Computed values

[PBE] Al6InN8Sc (space group R-3m, rhombohedral), under biaxial strain of +2% in the (0001) plane, other dimensions fixed: mean nearest-neighbour distance = 2.115 angstrom, d_min(Al–first shell) = 2.077 angstrom, distance from Al to its farthest first-shell neighbor = 2.112 angstrom
[PET-OMAD-S (machine-learned potential)] Pb4SeSnTe4 (space group R3m, rhombohedral): compression modulus = 41 GPa
[r2SCAN] α-ZrSi (space group Pnma): volume per atom = 17.7 A^3/atom [lab value: volume = 17.41 Å³/atom (diffraction)]
[HSE06@PBE] CsRbAl2Cl6 (space group F-43m), on the lattice of CsRbTl2Cl6: calculated VBM–CBM gap = 3.86 eV
[SevenNet-0 (machine-learned potential)] titanium nitride, at the lattice parameters of HfN: longitudinal sound velocity vl (polycrystalline) = 6.485 km/s, isotropic aggregate VS = 3.775 km/s, θD from elastic constants = 549.6 K [lab value: unstrained TiN (B1, Fm-3m): Debye temperature = 636 K (calorimetric, computed per mole of metal atoms, not per mole of all atoms, low-temperature specific heat)]
[PBEsol] antiperovskite AlCSc3 (space group Pm-3m, cubic) (remark: without LO-TO splitting): highest optical phonon frequency at Γ = 461 cm-1
[PBEsol] IrCo2Si6 (space group Immm): formation enthalpy = -0.57 eV atom⁻¹
[PBEsol] erbium tantalate (space group I-4m2, tetragonal): total magnetic moment per atom = 0.50 μ_B/atom
[GW (G0W0@PBE)] wurtzite aluminum antimonide, strained +1.5% in shear between [11-20] and [0001]: calculated min. direct gap = 1.428 eV [lab value: unstrained AlSb (zincblende, F-43m): smallest direct gap = 2.4 eV]
[LDA] orthorhombic thallium(I) iodide: volume per atom = 34.6 A^3/atom [lab value: volume = 38.86 Å³/atom (diffraction)]
[PBEsol] MoReS4 (space group P-6m2): total magnetic moment per atom = 0.00 μ_B/atom
[optB88-vdW] Br2MoP2W (space group P-6m2, hexagonal), at 1.5 GPa: mean density of states in a window of roughly ±0.2 eV centred on EF = 0.958 states/eV per atom
[PET-MAD-S 1.6 (machine-learned potential)] ordered InP0.4As0.6 (space group Imm2, orthorhombic), under biaxial strain of +2% in the (010) plane, other dimensions fixed (remark: without LO-TO splitting): highest optical phonon frequency at Γ = 301 cm-1
[rev-vdW-DF2] cubic tungsten(VI) oxide: volume per atom = 14.0 A^3/atom [lab value: WO3 (P21/c): volume = 13.24 Å³/atom (diffraction)]
[HSE06@PBE] Ge2N4Sn (space group Imma, orthorhombic), (001) plane strained biaxially by +0.75%: calculated min. direct gap = 1.406 eV
[r2SCAN] villiaumite (sodium fluoride): calculated VBM–CBM gap = 7.22 eV [lab value: band gap = 11.6 eV (NaCl structure)]
[MACE-MPA-0+D3(BJ) (machine-learned potential)] Ba2O6PbSn (space group Fm-3m, cubic): longitudinal sound velocity vl (polycrystalline) = 5.427 km/s, isotropic aggregate VS = 3.055 km/s, θD from elastic constants = 408.3 K
[r2SCAN] La4O9Y2 (space group C2/m, monoclinic), (100) plane strained biaxially by -2.25%: length of lattice vector a = 13.99 angstrom, lattice constant b = 3.762 angstrom, c = 8.774 angstrom, crystal density = 6.431 g/cm3, mean nearest-neighbour distance = 2.322 angstrom, d_min(La–first shell) = 2.326 angstrom
[PET-OMat-S (machine-learned potential)] nickel monosilicide (space group P6_3/mmc, hexagonal): volume per atom = 15.3 A^3/atom [lab value: NiSi (Pnma): volume = 12.15 Å³/atom (diffraction)]
[SevenNet-0 (machine-learned potential)] MoMnO4 (space group Cmmm) (remark: doubtful: it relaxed to a cell whose proportions differ from the given one's by over 8%): volume per atom = 11.9 A^3/atom [lab value: MoMnO4 (C2/m): volume = 14.23 Å³/atom (diffraction)]
[LDA] Al2BaHfO6 (space group P4/mmm, tetragonal), at the lattice parameters of SrAl2HfO6: calculated min. direct gap = 2.578 eV
[GFN1-xTB (tight binding)] ordered Sn0.5Ge0.5 (space group R3m, rhombohedral), (0001) plane strained biaxially by +0.5%: volume per atom = 28.6 A^3/atom
[PET-OMat-S (machine-learned potential)] C2FeMnO6 (space group R-3, rhombohedral): compression modulus = 101 GPa
[GFN1-xTB (tight binding)] NbSSe (space group P-3m1, trigonal): volume per atom = 17.0 A^3/atom